DFT results

Calculations on Y10PN in P2/m ((001) plane strained biaxially by +2%) with DFT (r2SCAN) yield a V/N of 30.2 Å^3/atom.
With DFT (r2SCAN), we obtain for InAlBSb3 in Pmn21 a V/N of 26.9 Å^3/atom.
Calculations on PdNi2InSb in P3m1 (at 10 GPa) with DFT (PBEsol) yield a V/N of 15.1 Å^3/atom.
Calculations on ordered Ba0.25Sr0.75AgSb in C2/m with DFT (r2SCAN) yield a V/N of 29.4 Å^3/atom.
Calculations on Ge5Si2C in P3m1 (under uniaxial strain of -1.5% in the [11-20] direction) with DFT (PBEsol) yield a V/N of 19.1 Å^3/atom.
Calculations on Ag2PdY3 in P4/mmm with r2SCAN+SOC yield a V/N of 23.0 Å^3/atom.
With WC, we obtain for SrAg2GeCl6 in R3 a V/N of 25.0 Å^3/atom.
Calculations on AlAuCsF6 in C2 with DFT (PBEsol) yield a V/N of 18.8 Å^3/atom.
With DFT (r2SCAN), we obtain for Ba4MgZn3Al2 in Cm a V/N of 31.3 Å^3/atom.
With DFT-LDA, we obtain for Cd3SSeTe in Imm2 a V/N of 28.3 Å^3/atom.
Calculations on ordered Mg0.4Zn0.6S0.2Te0.8 in R3m with DFT (PBEsol) yield a V/N of 27.8 Å^3/atom.
With PBEsol+D3, we obtain for SnCdCs2Cl6 in Fm-3m a V/N of 30.3 Å^3/atom.
With hybrid DFT (HSE06), we obtain for L12 PtCo3 a V/N of 12.7 Å^3/atom.
Calculations on GaTlSSe in C2/m with r2SCAN+rVV10 yield a V/N of 24.6 Å^3/atom.
With DFT (r2SCAN), we obtain for Mg2Si in Fm-3m (under uniaxial strain of +2% in the [111] direction) a V/N of 21.4 Å^3/atom. Measurements on unstrained Mg2Si (Fm-3m) find a volume of 21.34 Å³/atom (diffraction).
With hybrid DFT (HSE06), we obtain for Zn4MoZr in F-43m ((111) plane strained biaxially by +0.5%) a V/N of 15.3 Å^3/atom.